* trigonal ordered HfS0.5Se1.5 (P3m1), ε_biax = -1% in the (0001) plane: GW (G₀W₀@PBE) calculated minimum direct band gap 2.007 eV [experimental value: unstrained HfS0.5Se1.5 (alloy, P-3m1): band gap 1.35 eV (300 K, optical absorption edge)]
* trigonal Hg1 Mg5 S3 Te3 (P3m1): PET-MAD-S 1.6 (machine-learned potential) atomic volume 28 Å3/atom
* monoclinic ordered Ta1.5Nb0.5C (Cm): MACE-MPA-0 (machine-learned potential) atomic volume 14 Å3/atom
* MgZn (P-6m2): PBE ρ 4.015 g/cc, mean NN distance 2.875 Å, unit cell dimension a 3.079 Å, lattice parameter c 4.518 Å, shortest distance between zinc and a neighbouring atom 2.875 Å
* trigonal Fe1 Mn1 Ni1 (P3m1), -1.5% uniaxial deformation along [0001]: optB88-vdW average DOS within approximately ±0.2 eV of the Fermi level 1.351 states/eV per atom, ⟨vF⟩ 2.698 10⁵ m/s, E(ε) − E(0) 3.302 meV/atom, stress along the uniaxial loading direction (positive for tension) -6.736 GPa
* MgCdHg2Se4 (Pmm2): PBE formation energy per atom -0.6 eV/atom
* trigonal S2 Ti1 (P-3m1), ε_biax = +0.5% in the (0001) plane: PBE+D3(BJ) unit cell dimension a 3.374 Å, lattice parameter c 5.500 Å, ρ 3.430 g/cc, mean NN distance 2.412 Å, minimum first-shell distance around S 2.412 Å, distance from sulfur to the furthest atom in its first coordination sphere 2.412 Å [experimental value: unstrained S2 Ti1 (P-3m1): density 3.28 g/cm³; unstrained S2 Ti1 (hexagonal layered, P-3m1): a = 3.408, c = 5.699 Å (powder)]
* tetragonal O3 Sr1 Ti1 (P4mm): PBEsol+U (remark: doubtful) arithmetic mean of the Voigt and Reuss shear moduli 117.8 GPa, VRH Young's modulus 290.8 GPa, Poisson's ratio (Hill) 0.235, polycrystalline longitudinal sound velocity 8.139 km s⁻¹, transverse elastic wave velocity in the polycrystal 4.791 km s⁻¹ [experimental value: O3 Sr1 Ti1 (Pm-3m): shear modulus 115 GPa, Young's modulus 267 GPa; O3 Sr1 Ti1 (perovskite structure, Pm-3m): transverse speed of sound 4.78 km/s (polycrystal); O3 Sr1 Ti1 (perovskite, cubic, Pm-3m): Poisson's ratio 0.226 (298 K, Hill average of single-crystal constants, ultrasonic pulse), longitudinal speed of sound 8.029 km/s (298 K, Hill average of single-crystal constants, ultrasonic pulse)]
* tetragonal Ca1 Nb2 O6 Pb1 (P4/mmm): vdW-DF-cx average DOS within approximately ±0.2 eV of the Fermi level 0.326 states/eV per atom
* Ge1 Se1, 2D sheet: PBEsol calculated bandgap energy 1.1 eV
* hexagonal Cu1 S3 Sc2 Se1 (P-6m2): LDA atomic volume 20 Å3/atom
* ScHf2Nb (Pmm2), -2% biaxial strain in the (001) plane: SevenNet-0 (machine-learned potential) (remark: doubtful: it relaxed to a cell whose proportions differ from the given one's by over 8%) E(ε) − E(0) 3.259 meV/atom, mean in-plane stress (negative in compression) -1.097 GPa